Q: What does DFT-PBEsol give for GeTe$_3$ (No. 123)?
A: The volume is 28.9 Å³/atom.

Task: estimate the DFT-PBEsol result for intermetallic Pd$_2$Au$_8$InSn (No. 2).
Answer: volume 17.2 Å³/atom

Task: estimate the DFT-PBEsol result for Ca$_4$SiGe (No. 166).
Answer: volume 29.9 Å³/atom

Q: What does DFT-r2SCAN give for Zn$_2$Hg$_2$Se$_3$S (No. 5)?
A: The volume is 25.0 Å³/atom.

Q: What does PET-OMAD-S (machine-learned potential) give for Al$_3$ScAsS$_3$ (No. 71)?
A: The volume is 17.7 Å³/atom.

Q: What does PET-OMAD-S+D3(BJ) (machine-learned potential) give for GeSiO$_4$ (No. 14)?
A: The volume is 8.5 Å³/atom.

Q: What does DFT-r2SCAN give for ScBa$_2$O$_3$F (No. 129) (uniaxial strain ε = -2.4% along [001])?
A: The volume is 16.6 Å³/atom.

Task: estimate the DFT-PBEsol result for intermetallic Be$_5$Sc (No. 191).
Answer: volume 10.2 Å³/atom

Task: estimate the DFT-PBEsol result for zinc-blende InSb (F-43m) (+1% uniaxial strain along [110]).
Answer: volume 34.8 Å³/atom
As measured, unstrained InSb (F-43m) has a volume of 33.98 Å³/atom (diffraction).

Q: What does TM give for intermetallic CuIn (No. 194)?
A: The volume is 18.1 Å³/atom.

Q: What does rVV10 give for hafnium zirconium platinum telluride (HfZrPtTe$_6$) (No. 8)?
A: The volume is 30.4 Å³/atom.

Q: What does DFT-PBEsol give for Cu2SnTe3 (Imm2)?
A: The volume is 28.0 Å³/atom.